Calculated properties

When AlIn$_{3}$N$_{3}$Sb (R3m) is calculated with HSE06, the computed band gap is 0.0 eV.
We ran HISS on AgW$_{5}$ (Cmmm) (-2% biaxial strain in the (001) plane) and found that its density of states within about 0.2 eV of the Fermi level is 0.409 states/eV per atom, its energy relative to the unstrained cell is 23.59 meV/atom and its mean in-plane stress, positive in tension is -12.33 GPa.
We ran PBEsol+DMFT on Cr2Ir (Fd-3m) and found that its largest lasting moment of a d shell in the paramagnet is 0.143 μB, its largest instantaneous moment of a d shell is 1.892 μB and its mass enhancement of the quasiparticles is 1.171.
We ran PBEsol on PdNiO2 (R-3m) (remark: without LO-TO splitting) and found that its top optical phonon is 621 cm⁻¹.
When B1 PbTe (+2.25% uniaxial strain along [110]) is calculated with PBEsol, the computed smallest direct gap is 0.627 eV. As measured, unstrained PbTe (rocksalt, Fm-3m) has a smallest direct gap of 0.32 eV (300 K).
We ran PBEsol on YNaAs$_{2}$O$_{7}$ (C2) (+2% uniaxial strain along [100], other dimensions held) (remark: without LO-TO splitting) and found that its top optical phonon is 881 cm⁻¹.
We ran DD-PBE0 on TaLi$_{3}$O$_{4}$ (C2/m) (-3% biaxial strain in the (001) plane) and found that its computed band gap is 4.4 eV. Experiment gives unstrained TaLi3O4 (alloy, Fm-3m) a band gap of 4.65 eV.
We ran HSE06 on GaNiO$_{3}$ (P6$_{3}$/mmc) (remark: doubtful: the run may have ended in a false, metastable or unconverged electronic or spin state) and found that its lowest optical phonon at the zone centre (negative if imaginary) is -1231 cm⁻¹.
When AlRuSc$_{2}$ (P4/mmm) (at 1.5 GPa) is calculated with PBEsol, the volume is 17 Å³ per atom.
We ran rSCAN on Zn$_{2}$MgS$_{3}$ (P3m1) and found that its energy of formation is -1.2 eV per atom.
When ScAg$_{2}$BO$_{4}$ (I$\bar{4}$) is calculated with optPBE-vdW, the energy of formation is -2.0 eV per atom.
We ran PBEsol on Pb$_{2}$RbCsCl$_{6}$ (Pmn2$_{1}$) (on the lattice of CsRbPb2Br6) and found that its mean electronic relative permittivity is 3.200 and its long-wavelength refractive index (mean over directions) is 1.789.
We ran PBEsol on In$_{4}$LaCa (Imm2) (-2% uniaxial strain along [100]) and found that its lowest optical phonon at the zone centre (negative if imaginary) is 35.46 cm⁻¹.
When Rb$_{3}$CsBr$_{3}$I (Amm2) is calculated with PBEsol, the shear modulus (Hill average) is 6.08 GPa, the Young's modulus (Hill average) is 15.71 GPa, the highest zone-centre vibration of the computed cell is 92.81 cm⁻¹, the energy of mixing from Rb4Br3I and Cs4Br3I in the Cmmm structure is 5.120 meV/atom, the Poisson's ratio (Hill average) is 0.292 and the longitudinal speed of sound in a polycrystal is 2.409 km/s.
We ran PBEsol on YKTe$_{2}$ (P$\bar{3}$m1) and found that its mean electron mass is 0.53 electron masses.
When Cs$_{2}$CN$_{2}$ (C2/m) is calculated with HSE06, the density is 4.119 g/cm³, the mean distance to the nearest neighbour is 2.003 Å, the lattice constant a is 6.462 Å, the lattice constant b is 6.372 Å, the lattice constant c is 6.314 Å and the β of the conventional cell is 108.5 °.
We ran HSE06 on Pd$_{3}$Sc$_{2}$Mg (P4/mmm) and found that its energy of formation is -1.0 eV per atom.
When MnIrCoGe (F-43m) (at 12 GPa) is calculated with LAK, the density of states within about 0.2 eV of the Fermi level is 0.240 states/eV per atom, the mean Fermi velocity is 6.518 10⁵ m/s, the spin polarisation near the Fermi level is 74.80 % and the largest spin moment on one atom is 3.555 μB.
We ran PET-MAD-S 1.6 (machine-learned potential) on Sr2AlAsO6 (Fm-3m) and found that its bulk modulus is 185 GPa.
When NbScSe$_{4}$ (P2/c) is calculated with AM05 (remark: doubtful: it includes the strain energy of another functional's geometry), the energy of formation is -0.9 eV per atom.
We ran PBEsol on InCuSn$_{2}$ (P4/mmm) and found that its bulk modulus is 62 GPa.
We ran LDA on Tl$_{2}$MgCaBr$_{6}$ (R$\bar{3}$) (remark: doubtful: it includes the strain energy of another functional's geometry) and found that its energy of formation is -1.6 eV per atom.
We ran DD-r²SCANH on Sr$_{2}$SiO$_{4}$ (P2$_{1}$/m) and found that its computed band gap is 8.2 eV.
We ran PBEsol on InGa4As4Sb (Cm) and found that its energy of formation is -0.2 eV per atom.
We ran LDA on LiMgPdSn-type CoFeVSi and found that its density of states within about 0.2 eV of the Fermi level is 0.657 states/eV per atom, its mean Fermi velocity is 1.862 10⁵ m/s, its spin polarisation near the Fermi level is 74.07 % and its largest spin moment on one atom is 0.966 μB.
We ran r2SCAN on W$_{3}$TaHf$_{4}$Si$_{4}$ (I$\bar{4}$2m) (-2.25% biaxial strain in the (001) plane) and found that its energy relative to the unstrained cell is 23.67 meV/atom and its mean in-plane stress, positive in tension is -10.55 GPa.
When HgMg$_{2}$PbTe$_{4}$ (P2/m) is calculated with PBEsol, the energy of formation is -0.5 eV per atom.
We ran rev-vdW-DF2 on Sb$_{4}$AlNAs$_{4}$ (I$\bar{4}$) and found that its volume is 25 Å³ per atom.
We ran MACE-MPA-0 (machine-learned potential) on Co4Cu5 (I4/mmm) (remark: without LO-TO splitting) and found that its top optical phonon is 216 cm⁻¹.
We ran HSE06 on GaTiSi (Cmcm) (-2.4% biaxial strain in the (001) plane) and found that its volume is 14 Å³ per atom.
We ran PET-OMat-S (machine-learned potential) on Sn$_{2}$PtBaSi (I4mm) and found that its energy of formation is -0.6 eV per atom.
When SnAu$_{4}$Lu (P6/mmm) is calculated with r2SCAN, the energy of formation is -0.4 eV per atom.